{"compound": "FePtPdNi intermetallic", "space_group": "#47", "system": "+2.4% biaxial strain in the (100) plane", "method": "EAM (force field)", "volume [Å³ per atom]": 13}
{"compound": "Sr2HfGeO6", "space_group": "#225", "method": "revPBE", "volume [Å³ per atom]": 13}
{"compound": "B2 NiAl", "measured": "volume = 11.96 Å³/atom (diffraction)", "method": "DFT-LDA", "volume [Å³ per atom]": 11}
{"compound": "Ti3VSi4", "space_group": "Pmmm", "method": "DFT (PBEsol)", "volume [Å³ per atom]": 14}
{"compound": "scandium thallium boride Sc3TlB", "space_group": "#221", "system": "at 6 GPa", "measured": "Sc3TlB (Pm-3m) at ambient pressure: volume = 18.47 Å³/atom (diffraction)", "method": "DFT (PBEsol)", "volume [Å³ per atom]": 19}
{"compound": "L10 NbIr", "measured": "volume = 15.65 Å³/atom (diffraction)", "method": "optB88-vdW", "volume [Å³ per atom]": 16}
{"compound": "PdSeO4", "space_group": "#15", "method": "DFT (PBE)", "volume [Å³ per atom]": 17}
{"compound": "B2NAs", "space_group": "#25", "method": "GFN1-xTB (tight binding)", "remark": "doubtful: it relaxed to a cell whose proportions differ from the given one's by over 8%", "volume [Å³ per atom]": 13}
{"compound": "KNaPdF4", "space_group": "Fmm2", "method": "DFT (r2SCAN)", "volume [Å³ per atom]": 16}
{"compound": "rhombohedral CuScO2", "measured": "volume = 12.75 Å³/atom (diffraction)", "method": "MACE-MPA-0+D3(BJ) (machine-learned potential)", "volume [Å³ per atom]": 13}
{"compound": "Zn3PBi", "space_group": "Pmm2", "system": "+2.4% biaxial strain in the (001) plane", "method": "DFT (PBE)", "volume [Å³ per atom]": 23}
{"compound": "In2AlP3", "space_group": "P3m1", "method": "GFN1-xTB (tight binding)", "volume [Å³ per atom]": 25}
{"compound": "gallium aluminum arsenide Ga4Al3As7", "space_group": "#8", "system": "Cm order with 52% unlike pairs", "method": "DFT (r2SCAN)", "volume [Å³ per atom]": 23}
{"compound": "Ge5SeTe4", "space_group": "I4/mmm", "method": "DFT (r2SCAN)", "volume [Å³ per atom]": 26}
{"compound": "barium strontium hafnium oxide BaSrHf2O6", "space_group": "#123", "system": "+1% uniaxial strain along [110]", "method": "PET-OMat-S (machine-learned potential)", "remark": "doubtful: the cells may differ in a second way, such as a distortion that only some of them made, so their differences needn't come from the stated change", "volume [Å³ per atom]": 15}
{"compound": "VO2(R)", "system": "-2% uniaxial strain along [100]", "measured": "unstrained VO2 (P42/mnm): volume = 9.77 Å³/atom (diffraction)", "method": "DFT (PBEsol)", "volume [Å³ per atom]": 10}
{"compound": "tungsten molybdenum nitride WMoN2", "space_group": "#25", "system": "+1.5% uniaxial strain along [010]", "method": "SevenNet-l3i5 (machine-learned potential)", "volume [Å³ per atom]": 10}
{"compound": "AlSbP2Cl2", "space_group": "#10", "method": "LAK", "volume [Å³ per atom]": 23}
{"compound": "NiCuAl2 intermetallic", "space_group": "#10", "system": "+1% biaxial strain in the (001) plane", "method": "PET-OMat-S (machine-learned potential)", "volume [Å³ per atom]": 13}
{"compound": "NaCl-type SnS", "measured": "volume = 24.39 Å³/atom (diffraction)", "method": "vdW-DF-cx", "volume [Å³ per atom]": 25}
{"compound": "cesium strontium vanadium oxide Cs2SrV4O12", "space_group": "#123", "system": "+1.5% uniaxial strain along [001]", "measured": "unstrained Cs2SrV4O12 (P4/mmm): volume = 18.41 Å³/atom (diffraction)", "method": "MACE-MPA-0+D3(BJ) (machine-learned potential)", "volume [Å³ per atom]": 19}
{"compound": "MgZnO2", "space_group": "P3m1", "system": "-1% biaxial strain in the (0001) plane", "method": "PW91", "volume [Å³ per atom]": 12}
{"compound": "platinum palladium silicide PtPdSi2", "space_group": "#26", "method": "PET-OMat-S (machine-learned potential)", "volume [Å³ per atom]": 15}
{"compound": "cobalt palladium boride CoPdB", "space_group": "#46", "method": "DFT (PBEsol)", "volume [Å³ per atom]": 10}
{"compound": "Si2GeSn", "space_group": "#160", "system": "+0.5% uniaxial strain along [0001]", "method": "GFN1-xTB (tight binding)", "volume [Å³ per atom]": 25}
{"compound": "Na2Nb2O3Se3", "space_group": "#146", "method": "MACE-MPA-0 (machine-learned potential)", "volume [Å³ per atom]": 19}
{"compound": "copper tin zinc oxide CuSn2ZnO4", "space_group": "#107", "method": "PBE+D3(BJ)", "volume [Å³ per atom]": 16}
{"compound": "In5P3As2", "space_group": "#160", "method": "PET-OMat-S (machine-learned potential)", "volume [Å³ per atom]": 28}
{"compound": "tantalum tungsten rhenium selenide TaW2ReSe8", "space_group": "#25", "method": "PBE+D3(BJ)", "volume [Å³ per atom]": 20}
{"compound": "beryllium zinc oxide Be3ZnO4", "space_group": "#38", "method": "SevenNet-0 (machine-learned potential)", "volume [Å³ per atom]": 9}
{"compound": "sodium gold oxide NaAu7O4", "space_group": "#12", "method": "SevenNet-l3i5 (machine-learned potential)", "volume [Å³ per atom]": 18}
{"compound": "lanthanum titanium scandium oxide La2TiScO6", "space_group": "#123", "method": "MACE-MPA-0 (machine-learned potential)", "volume [Å³ per atom]": 13}